Computed values

crystal; symmetry; functional; result; experiment
TiVB2; Pm; r²SCAN; "density 5.122 g/cm³; mean distance to the nearest neighbour 2.040 Å; mean distance from V to its 7 nearest neighbours 2.305 Å; mean distance from Ti to its 7 nearest neighbours 2.332 Å"; -
ZnHgV2O7; C2; r²SCAN; "density 5.461 g/cm³; mean distance to the nearest neighbour 1.784 Å; mean distance from Zn to its 6 nearest neighbours 2.095 Å; mean distance from Hg to its 6 nearest neighbours 2.457 Å"; -
Ta2Mo4BC3; Amm2; r²SCAN; "density 11.41 g/cm³; mean distance to the nearest neighbour 2.296 Å; lattice constant a 3.032 Å; lattice constant b 8.892 Å; lattice constant c 8.554 Å; mean distance from B to its nearest neighbour 2.359 Å"; -
Sr2Ca2MgZn3; Fmmm; r²SCAN; "density 3.476 g/cm³; mean distance to the nearest neighbour 3.291 Å; lattice constant a 10.86 Å; lattice constant b 10.87 Å; lattice constant c 15.39 Å; mean distance from Sr to its 14 nearest neighbours 3.553 Å"; -
MgZn4CdHg4Se4Te6; P1; r²SCAN; "density 6.337 g/cm³; mean distance to the nearest neighbour 2.595 Å; lattice constant a 7.589 Å; lattice constant b 8.822 Å; lattice constant c 9.803 Å; mean distance from Cd to its 4 nearest neighbours 2.807 Å"; -
Zn2GeO4; R-3; r²SCAN; "density 4.777 g/cm³; mean distance to the nearest neighbour 1.807 Å; lattice constant a 14.25 Å; lattice constant c 9.515 Å; mean distance from Ge to its 4 nearest neighbours 1.756 Å"; density = 4.823 g/cm³ (R-3), a = 14.27, c = 9.581 Å (diffraction)
Ru4Co4Au; I4/mmm; GGA-PBEsol; "density 12.51 g/cm³; mean distance to the nearest neighbour 2.502 Å; lattice constant a 7.839 Å; lattice constant c 3.616 Å; mean distance from Au to its 12 nearest neighbours 2.657 Å; mean distance from Co to its 12 nearest neighbours 2.601 Å"; -
K3RbAl4As4O2; P1; HSE06; "density 3.287 g/cm³; mean distance to the nearest neighbour 2.358 Å; lattice constant a 6.138 Å; lattice constant b 7.492 Å; lattice constant c 8.010 Å; mean distance from Rb to its 12 nearest neighbours 3.486 Å"; -